Computed values

When Rb5AgC2O6F2 (#6) is calculated with HSE06, the theoretical direct band gap is 3.799 eV.
When HfO2 (P-3m1) is calculated with HSE06+D3(BJ), the theoretical direct band gap is 6.596 eV. Measurements on HfO2 (phase not stated) find a smallest direct gap of 5.9 eV.
When Hg2Cd4SeTe5 (#156) (in the Hg2Zn4SeTe5 lattice) is calculated with B3PW91, the theoretical direct band gap is 0.885 eV.
We ran Hartree-Fock on TlCdFBr2 (#11) (+0.5% biaxial strain parallel to (001)) and found that its theoretical direct band gap is 10.26 eV.
We ran HSE06 on Ga2Al3PAs4 (#160) and found that its theoretical direct band gap is 2.022 eV and its directionally averaged hole effective mass (harmonic mean) is 0.231 m_e.
We ran SOGGA on GaB3N2As2 (#44) (remark: doubtful: the gap is so narrow that the bands may be crossed or inverted) and found that its theoretical direct band gap is 0.971 eV.
When MgSc2HfN4 (#10) (+3% [100] uniaxial strain, lateral dimensions fixed) is calculated with HSE06, the theoretical direct band gap is 0.703 eV.
When SnHfO3 (#11) is calculated with r²SCAN, the theoretical direct band gap is 2.373 eV.
When MgCd2BiClI2 (Pm) is calculated with r²SCAN, the theoretical direct band gap is 0.427 eV.
We ran r2SCANh on Au2InGaO4 (#51) (remark: doubtful) and found that its theoretical direct band gap is 0.940 eV.
We ran HSE06 on CsBeP (#194) and found that its theoretical direct band gap is 1.359 eV.
We ran HISS on InAl4PAs4 (#160) (ε_[0001] = -0.75%, uniaxial) and found that its theoretical direct band gap is 2.302 eV.
We ran HSE06 on thortveitite (Sc2Si2O7) (#12) (at 6 GPa) and found that its theoretical direct band gap is 6.759 eV.
When GeSb2Se4 (#166) (ε_[0001] = -1.5%, uniaxial) is calculated with TASK, the theoretical direct band gap is 0.568 eV.
We ran evGW@r2SCAN on stannite Cu2CdGeTe4 (ε_[001] = -1.6%, uniaxial) and found that its theoretical direct band gap is 0.343 eV.
When vacancy-ordered double perovskite Cs2SnBr6 is calculated with HSE06, the theoretical direct band gap is 2.734 eV.
We ran PBEsol on SnS2 (#227) and found that its theoretical direct band gap is 1.166 eV. Experimentally, SnS2 (P-3m1) has a smallest direct gap of 2.88 eV (optical measurement).
When RbHBrI (Pm) is calculated with LDA, the theoretical direct band gap is 3.605 eV.
When Rb4AuI3 (Cmmm) (at 6 GPa) is calculated with PBEsol, the theoretical direct band gap is 3.137 eV.
When Mg2Cd2ZnTe5 (Imm2) is calculated with optB86b-vdW, the theoretical direct band gap is 1.250 eV.
We ran HISS on Be3Hg2SSe4 (R3m) and found that its theoretical direct band gap is 1.151 eV and its directionally averaged hole effective mass (harmonic mean) is 0.383 m_e.
When CaSb2HfO6 (#146) (in the CaSb2TiO6 lattice) is calculated with TM, the theoretical direct band gap is 3.012 eV.
When CaHfO3 (#148) is calculated with SOGGA11, the theoretical direct band gap is 5.574 eV.
When In3P2Sb (#8) is calculated with AK13, the theoretical direct band gap is 0.414 eV.